Calculated properties

formula  space group  system  theory  remark  calculated energy gap [eV]  observed
HfSeTe  P3m1  -  DFT-LDA  -  0.00  -
GaSbTe₃  R3m  free-standing 2D crystal, 3L  PBEsol+D3  -  0.00  -
Zr2Se3S3  Pm  sheet, 2 layers  PBE0@PBE  doubtful: the step to a band edge, which was taken from another method's bands, may not hold here  1.93  -
Hf₂CN(101̄0) surface  P3̄m1  thickness t = 11.0 Å  GGA-PBE  -  0.00  -
HfSiO₄ (hafnium silicate)  I4̄m2  -  PBE0@PBE  -  6.55  HfSiO4 (amorphous): band gap 6.0 eV
GeSi2  P-3m1  (11-20) surface, 5.8 Å film, hydrogen-capped  SCAN  -  1.71  -
Fe  Fm-3m  (001) surface, 18.7 Å film  GGA-PBEsol  doubtful  0.00  bulk Fe (Im-3m): band gap 0 eV (a metal, no gap)
Ta₂O₅ (tantalum pentoxide)  Pmmn  -  HSE06@PBE  -  4.09  Ta2O5 (phase not stated): band gap 4.0 eV